Formula & Space group & System & Theory & Remark & Result & measured \\
\hline
CsRbCl2 & P-3m1, No. 164 & (0001) biaxial strain, ε = +2% & PBE0 & - & calculated band gap E_g 6.94 eV & - \\
1T-HfS2 & P-3m1 & +2% uniaxial strain along [1-100], other dimensions held & PBE+D3(BJ) & - & average nearest-neighbor distance 2.544 Å; shortest bond length from Hf to its first coordination sphere 2.544 Å; distance from hafnium to the furthest atom in its first coordination sphere 2.559 Å & - \\
AgAlMn2O6 & P4/mmm & - & MACE-MPA-0 (machine-learned potential) & - & lowest zone-centre optic mode frequency (negative when imaginary) -341.3 cm-1 & - \\
CoRuAl2 & P4/mmm, No. 123 & - & GGA-PBE & - & lowest zone-centre optic mode frequency (negative when imaginary) 173.3 cm-1 & - \\
CaMgNCl & I-4m2, No. 119 & - & r²SCAN & - & calculated band gap E_g 1.95 eV & - \\
Hg2SSe & R-3m, No. 166 & - & WC & - & average DOS within approximately ±0.2 eV of the Fermi level 0.470 states/eV per atom; average electron speed at the Fermi level 5.834 10⁵ m/s & - \\
In4N2PSb & Cm, No. 8 & (001) biaxial strain, ε = +2% & r²SCAN & - & average DOS within approximately ±0.2 eV of the Fermi level 0.205 states/eV per atom; elastic strain energy 5.069 meV/atom; avg. in-plane stress (+ = tension) 1.767 GPa & - \\
VNbS4 & - & nanosheet & GGA-PBE & - & average nearest-neighbor distance 2.408 Å; thickness between the outermost atoms 3.100 Å; length of lattice vector a 3.279 Å; cell length b 5.663 Å; average V-site bond length (6 nearest neighbors) 2.398 Å & - \\
BaZrAl4Ge4 & P2/m, No. 10 & (001) biaxial strain, ε = -1% & PET-OMAD-S (machine-learned potential) & - & mean atomic volume 21.0 Å3/atom & - \\
manganese & Im-3m, No. 229 & - & PET-OMat-S (machine-learned potential) & not the ground state & mean atomic volume 11.3 Å3/atom & Mn (I-43m): volume = 12.20 Å³/atom (diffraction) \\
In2TeSe & R3m & - & GW (G0W0 from PBE) & - & calculated minimum direct band gap 0.184 eV & - \\
RuSbAs & Pmn21 & +2% biaxial strain in the (010) plane & GGA-PBE & - & length of lattice vector a 3.186 Å; cell length b 6.445 Å; length of lattice vector c 5.866 Å; mass per unit volume 8.210 g/cm³; average nearest-neighbor distance 2.544 Å; shortest bond length from As to its first coordination sphere 2.491 Å & unstrained RuSbAs (loellingite, Pnnm): density = 8.45 g/cm³ (298 K) \\
Sr2RuSnO6 & I4/m, No. 87 & - & HSE03 & not the ground state & maximum site-projected spin moment 1.202 μB & - \\
MgZn3S4 & Pm, No. 6 & -2.4% [010] uniaxial strain & RPBE & - & mean atomic volume 21.9 Å3/atom & - \\
SnSiO4 & F-43m & - & GGA-PBEsol & - & polycrystalline Poisson's ratio ν (Hill average) 0.403; longitudinal wave velocity of the polycrystalline aggregate 7.323 km s⁻¹; polycrystalline transverse sound velocity 2.953 km s⁻¹; Debye characteristic temperature from elastic data 353.1 K & - \\
Ti2WSi2Ge4 & C2 & +0.8% uniaxial strain along [010] & MACE-MPA-0 (machine-learned potential) & - & mean atomic volume 15.1 Å3/atom & - \\
WZ gallium arsenide & - & +1.2% [0001] uniaxial strain & MACE-MPA-0 (machine-learned potential) & - & elastic strain energy 1.317 meV/atom; uniaxial tensile stress (negative in compression) 1.467 GPa & - \\
SiGe & P6_3/mmc, No. 194 & - & GGA-PBEsol & - & average DOS within approximately ±0.2 eV of the Fermi level 0.340 states/eV per atom; average electron speed at the Fermi level 11.95 10⁵ m/s & - \\
FeB2N3 & R32, No. 155 & (0001) biaxial strain, ε = -1.6% & rev-vdW-DF2 & - & mean atomic volume 8.8 Å3/atom & - \\
SiSn & P3m1, No. 156 & - & GGA-PBEsol & - & compression modulus 61 GPa & - \\
LaPd2Ga3 & P6/mmm & +1.2% biaxial strain in the (10-10) plane & r²SCAN & - & mean atomic volume 18.6 Å3/atom & unstrained LaPd2Ga3 (P6/mmm): volume = 18.29 Å³/atom (diffraction) \\
Hf3Ti5Si8 & Pmm2, No. 25 & - & optB88-vdW & doubtful: it includes the strain energy of another functional's geometry & E_form -0.43 eV atom⁻¹ & - \\
GeSi13 & R3m & - & rev-vdW-DF2 & doubtful: it includes the strain energy of another functional's geometry & E_form 0.01 eV atom⁻¹ & - \\
GeSc2Se2Te2 & I-4m2, No. 119 & (001) biaxial strain, ε = -0.8% & r²SCAN & - & calculated band gap E_g 0.27 eV & - \\
Ni2AgSn & Fm-3m, No. 225 & (110) biaxial strain, ε_∥ = +3.6%, ε_⊥ = 0 & GGA-PBEsol & - & average nearest-neighbor distance 2.661 Å; shortest bond length from Ag to its first coordination sphere 2.681 Å; distance from silver to the furthest atom in its first coordination sphere 2.718 Å & - \\
Ti2TaNbN4 & P2/m & - & GGA-PBE & - & mean atomic volume 10.2 Å3/atom & - \\
BaSnZr2O6 & Pmm2, No. 25 & (001) biaxial strain, ε = -0.5% & PBE0@PBE & - & calculated minimum direct band gap 4.926 eV & - \\
barium nitridoborate & P2_12_12_1, No. 19 & (001) biaxial strain, ε = +0.8% & GGA-PBEsol & - & length of lattice vector a 4.241 Å; cell length b 11.06 Å; length of lattice vector c 14.48 Å; mass per unit volume 4.790 g/cm³; average nearest-neighbor distance 1.809 Å; shortest bond length from B to its first coordination sphere 1.342 Å & Ba3B2N4 (P212121): a = 4.247, b = 11.056, c = 14.757 Å (diffraction, on the paper's own axes) \\
germanium & P6_3/mmc, No. 194 & - & WC & doubtful & average electron speed at the Fermi level 12.57 10⁵ m/s & - \\
TiNiAl2 & Fm-3m & at 4.5 GPa & RPBE & doubtful & mean atomic volume 14.0 Å3/atom & - \\
SnCdSe2 & - & sheet & r²SCAN & doubtful & ionization potential 5.71 eV & - \\
WHfS2Te2 & P-6m2 & -1% biaxial strain in the (0001) plane & rev-vdW-DF2 & - & mean atomic volume 23.1 Å3/atom & - \\